1. CuHfGe (No. 194): PET-OMat-S (machine-learned potential) (remark: without LO-TO splitting) highest optical phonon frequency at Γ 277 cm-1
2. 3C-silicon carbide (No. 216), sheared by +0.75% between the [110] and [001] axes: r²SCAN (remark: without LO-TO splitting) highest optical phonon frequency at Γ 804 cm-1; vs observed: unstrained SiC (3C (zinc blende), F-43m): highest zone-centre phonon = 797.5 cm⁻¹ (292 K, FTIR reflectance)
3. PdCuP (No. 216): HSE (remark: without LO-TO splitting) highest optical phonon frequency at Γ 272 cm-1
4. Ir$_3$Ta (No. 194): r²SCAN (remark: without LO-TO splitting) highest optical phonon frequency at Γ 211 cm-1
5. ordered Cs$_{0.2}$Na$_{0.8}$Cl (No. 71): PET-OMat-S (machine-learned potential) (remark: without LO-TO splitting) highest optical phonon frequency at Γ 217 cm-1
6. PbMn2O6 (P-31m): r²SCAN (remark: not the ground state; without LO-TO splitting) highest optical phonon frequency at Γ 677 cm-1
7. AlGaBaSe$_4$ (No. 125), (001) in-plane biaxial strain of +1.5%, no out-of-plane cell relaxation: GGA-PBEsol (remark: without LO-TO splitting) highest optical phonon frequency at Γ 389 cm-1
8. gamma-TaNO, +2.4% (100) biaxial strain: GGA-PBEsol (remark: without LO-TO splitting) highest optical phonon frequency at Γ 940 cm-1; vs observed: unstrained TaNO (P21/c): highest zone-centre phonon = 835 cm⁻¹ (powder, Raman at ambient conditions)
9. hcp iridium (No. 194), (11$\bar{2}$0) in-plane biaxial strain of +3.6%, no out-of-plane cell relaxation: optB88-vdW (remark: without LO-TO splitting) highest optical phonon frequency at Γ 145 cm-1
10. AuS2Cl (C2221): rVV10 (remark: without LO-TO splitting) highest optical phonon frequency at Γ 605 cm-1
11. GaPt$_2$Hf (No. 194), -0.75% (11$\bar{2}$0) biaxial strain: PET-OMAD-S (machine-learned potential) (remark: without LO-TO splitting) highest optical phonon frequency at Γ 223 cm-1
12. AuCs$_5$O$_2$Se (No. 123), in the Cs$_5$AuO$_2$Te lattice: r²SCAN (remark: without LO-TO splitting) highest optical phonon frequency at Γ 565 cm-1
13. In$_2$LaO$_4$I (No. 123): AM05 (remark: without LO-TO splitting) highest optical phonon frequency at Γ 507 cm-1
14. ordered Ge$_{0.625}$Si$_{0.375}$ (No. 160), -1.2% [11$\bar{2}$0] uniaxial strain: r²SCAN (remark: without LO-TO splitting) highest optical phonon frequency at Γ 414 cm-1
15. Ga$_4$SiGe$_3$O$_{14}$ (No. 166): r²SCAN (remark: without LO-TO splitting) highest optical phonon frequency at Γ 996 cm-1
16. Al$_3$Pt$_4$W (No. 123): GGA-PBEsol (remark: without LO-TO splitting) highest optical phonon frequency at Γ 353 cm-1